Compound & Space group & observed & Functional & V/N [Å^3/atom] \\
\hline
K2CdCl4 & I4/mmm & - & PBEsol & 29.5 \\
Cs$_{3}$Sb & P6$_{3}$/mmc & - & r2SCAN & 56.3 \\
Sr$_{4}$TeO$_{3}$ & Pm$\bar{3}$m & - & PBE & 24.4 \\
K4ZnP2 & R-3m & volume = 34.53 Å³/atom (diffraction) & LDA & 31.5 \\
CsCl-type CaPd & Pm-3m & - & PBE & 22.2 \\
Sc$_{2}$GaN$_{3}$ & P$\bar{3}$m1 & - & PET-MAD-S 1.6 (machine-learned potential) & 10.6 \\
VZrC$_{2}$ & P$\bar{6}$m2 & - & PET-OMat-S (machine-learned potential) & 13.1 \\
W4Ti & R-3m & - & PET-OMAD-S (machine-learned potential) & 15.6 \\